DFT results

We ran SevenNet-0 (machine-learned potential) on Sr2CrPbO6 (space group Fm-3m) (remark: without LO-TO splitting) and found that its highest zone-center phonon frequency is 604 cm-1.

When MgZn2O3 (space group P-3m1) (+4.5% biaxial strain in the (0001) plane) is calculated with PBEsol (remark: without LO-TO splitting), the highest zone-center phonon frequency is 516 cm-1.

When Al5P4As (space group I-4) is calculated with PET-OMat-S (machine-learned potential) (remark: without LO-TO splitting), the highest zone-center phonon frequency is 423 cm-1.

We ran PET-MAD-S 1.6+D3(BJ) (machine-learned potential) on Cd2SeTe (space group R3m) (+1% biaxial strain in the (0001) plane) (remark: without LO-TO splitting) and found that its highest zone-center phonon frequency is 172 cm-1.

When AsNbO4 (space group P-4m2) is calculated with MACE-MPA-0 (machine-learned potential) (remark: without LO-TO splitting), the highest zone-center phonon frequency is 510 cm-1.

When GeSiO4 (space group Cmmm) (+1.6% biaxial strain in the (001) plane) is calculated with PBE (remark: without LO-TO splitting), the highest zone-center phonon frequency is 819 cm-1.

We ran PET-MAD-S 1.6 (machine-learned potential) on ScVMo2 (space group P2/m) (-1.5% biaxial strain in the (010) plane) (remark: without LO-TO splitting) and found that its highest zone-center phonon frequency is 315 cm-1.

We ran MACE-MPA-0 (machine-learned potential) on CoAuPb4 (space group I422) (remark: without LO-TO splitting) and found that its highest zone-center phonon frequency is 115 cm-1.

We ran PET-MAD-S 1.6+D3(BJ) (machine-learned potential) on rhombohedral Al4C3 (+4.5% biaxial strain in the (0001) plane) (remark: without LO-TO splitting) and found that its highest zone-center phonon frequency is 886 cm-1. In the lab, unstrained Al4C3 (R-3m) shows a highest zone-centre phonon of 864.4 cm⁻¹ (powder, Raman).

When Ba3NSb (space group Pm-3m) (on the lattice of Sr3NSb) is calculated with PBE (remark: doubtful; without LO-TO splitting), the highest zone-center phonon frequency is 157 cm-1.

We ran CHGNet 0.3.0 (machine-learned potential) on CuGaS2 (space group P4/mmm) (+1% uniaxial strain along [001]) (remark: without LO-TO splitting) and found that its highest zone-center phonon frequency is 185 cm-1. Experimentally, unstrained CuGaS2 (chalcopyrite, I-42d) has a highest zone-centre phonon of 372 cm⁻¹ (Raman spectroscopy).

We ran PBEsol on SnO2 (space group P3221) (remark: without LO-TO splitting) and found that its highest zone-center phonon frequency is 751 cm-1. In experiments on SnO2 (rutile, P42/mnm), the highest zone-centre phonon is 779.2 cm⁻¹ (powder, Raman).